rVV10 gives α-GeSe a bulk modulus of 28 GPa. When it is measured, the bulk modulus is 37.9 GPa. MACE-MPA-0 (machine-learned potential) predicts that tetragonal La2CoO4 in I4/mmm, tetragonal has a bulk modulus of 132 GPa.